Computed values

[hybrid DFT (HSE06)] Li2BaCdSb2 [C2/m]: calculated smallest direct gap = 1.113 eV
[hybrid DFT (HSE06)] LaLuO3 [Pnma], -2% uniaxial strain along [100]: calculated smallest direct gap = 6.320 eV [measured: LaLuO3 (Pnma): optical gap 5.6 eV (at an unstated temperature, on a single crystal)]
[DFT (r2SCAN)] HfSc2MgN4 [P2/m, #10], +3% [100] uniaxial strain, lateral dimensions fixed (remark: doubtful: the gap is so narrow that the bands may be crossed or inverted): calculated smallest direct gap = 0.122 eV
[hybrid DFT (HSE06)] ordered Sc0.5In0.5N [P4/nmm, #129], (001) in-plane biaxial strain of -0.75%: calculated smallest direct gap = 1.701 eV
[hybrid DFT (HSE06)] Cs2TaOF5 [I4mm]: calculated smallest direct gap = 6.927 eV
[hybrid DFT (HSE06)] magnesium peroxide (MgO2) [Pa-3, #205]: calculated smallest direct gap = 6.423 eV [measured: MgO2 (Pa-3): optical gap 4.41 eV (nanostructure, UV-Vis absorption)]
[GW (G0W0@HSE06)] wurtzite beryllium oxide [P63mc, #186], [1-100] axis strained uniaxially by +2%: calculated smallest direct gap = 11.04 eV [measured: unstrained BeO (wurtzite, P63mc): band gap 10.59 eV]
[hybrid DFT (HSE06)] Mg4HgO5 [C2/m]: calculated smallest direct gap = 3.489 eV